1. AgK3Rb2O2Te (No. 25), +3% biaxial strain in the (100) plane, other dimensions held: HSE calculated smallest direct gap 2.517 eV
2. 4H-SnS2, +0.75% shear strain between [1-100] and [11-20]: HSE06+D3 calculated smallest direct gap 2.526 eV, strain-induced change in total energy 0.213 meV/atom, tangential stress 0.361 GPa [experimental value: unstrained SnS2 (P-3m1): smallest direct gap = 2.88 eV (optical measurement)]
3. MgZnS2 (P-4m2): r²SCAN calculated smallest direct gap 3.241 eV
4. Al4BAs5 (R3m): HISS calculated smallest direct gap 1.398 eV
5. RbCs3Te2 (No. 115), at 0.5 GPa: DFT-LDA calculated smallest direct gap 1.772 eV
6. K2Li2ThO4 (C2/m), -0.75% biaxial strain in the (001) plane: HSE calculated smallest direct gap 4.635 eV
7. HfLa2MgO6 (No. 148): HSE calculated smallest direct gap 6.314 eV
8. AgBaSeF (No. 129): M06-SX calculated smallest direct gap 2.402 eV
9. Ge3SeTe2 (No. 156), +2.4% biaxial strain in the (0001) plane, other dimensions held: GLLB-SC calculated smallest direct gap 1.210 eV
10. delafossite InAgO2 (No. 166), -2% uniaxial strain along [11-20]: HSE calculated smallest direct gap 2.509 eV, strain-induced change in total energy 2.786 meV/atom, σ (uniaxial, tension positive) -3.047 GPa [experimental value: unstrained InAgO2 (3-layer polytype, R-3m): smallest direct gap = 3.0 eV (powder, diffuse reflectance)]
11. Be2HgCd3Te6 (No. 156): CAM-B3LYP calculated smallest direct gap 3.666 eV
12. BaLiAs (No. 187): HSE calculated smallest direct gap 1.246 eV
13. ZnBe3S2Se2 (No. 160), -4.5% biaxial strain in the (0001) plane, other dimensions held: HSE calculated smallest direct gap 3.421 eV
14. Cd2MgAsClI2 (No. 6): PBEsol+U calculated smallest direct gap 0.988 eV
15. VAlO4 (No. 13): HSE12s calculated smallest direct gap 3.191 eV
16. AgNO3 (R-3c): r2SCANh calculated smallest direct gap 3.071 eV
17. InAl3N4 (Pm), +2% biaxial strain in the (010) plane: DD-RSH-CAM calculated smallest direct gap 3.473 eV
18. HfAg2Sr2Se5 (No. 12): HSE calculated smallest direct gap 1.353 eV, directional harmonic mean hole mass ⟨1/mh*⟩⁻¹ 0.381 m_0
19. Ga3AlRb4Si2Ge2 (No. 44), +1.6% uniaxial strain along [001]: r2SCAN-L calculated smallest direct gap 0.273 eV
20. AgNa4I5 (No. 71): HSE calculated smallest direct gap 3.597 eV
21. ZnCdSe2 (No. 115): HSE calculated smallest direct gap 1.820 eV [experimental value: ZnCdSe2 (alloy, F-43m): band gap = 2.1 eV (experimental value quoted from Adachi's 2009 compilation)]
22. PdO2 (No. 186), +1% biaxial strain in the (0001) plane: HSE06+D3(BJ) calculated smallest direct gap 2.872 eV
23. GaAlN2 (No. 160), +1.6% biaxial strain in the (0001) plane: M06-HF calculated smallest direct gap 10.32 eV
24. AlAgS2 (No. 156), +1.12% shear strain between [0001] and [11-20]: GGA-PBEsol calculated smallest direct gap 1.859 eV [experimental value: unstrained AlAgS2 (chalcopyrite, I-42d): band gap = 3.13 eV]